Simulation summary

* Hg5SeTe4 (space group No. 160): vdW-DF3-opt2 (remark: doubtful: it includes the strain energy of another functional's geometry) E_form -0.07 eV/atom
* Au3RbS2 (space group No. 164), lattice fixed to that of RbAu3Se2: M06-2X theoretical energy band gap 4.92 eV
* Nb3Cu2Al (space group P4/mmm): r2SCAN-L volume per atom 15.5 Å^3/atom
* Nb2CuSb3 (space group No. 115), uniaxial strain ε = -0.75% along [001]: r2SCAN+SOC D(E) averaged from about 0.2 eV below to about 0.2 eV above EF 0.529 states/eV per atom, energy relative to the unstrained structure 0.605 meV per atom, σ_uniaxial (tensile > 0) -1.442 GPa
* Sr6ZrO8 (space group Fm-3m): PET-OMAD-S (machine-learned potential) bulk modulus B 91 GPa
* PdTe2 (space group No. 58): GGA-PBEsol volume per atom 24.9 Å^3/atom; vs expt.: PdTe2 (P-3m1): volume 23.90 Å³/atom (113 K, diffraction)
* PbMg2S3 (space group No. 164): PET-OMAD-S (machine-learned potential) second-order elastic constant C44 47.77 GPa, Poisson's ratio (Hill) 0.242, longitudinal wave velocity of the polycrystalline aggregate 5.018 km s⁻¹, speed of sound (shear waves, polycrystal) 2.926 km s⁻¹, θD^el 355.6 K
* tetragonal PdO (space group P42/mmc), +2% uniaxial strain along [001]: GGA-PBEsol energy relative to the unstrained structure 2.514 meV per atom, σ_uniaxial (tensile > 0) 3.433 GPa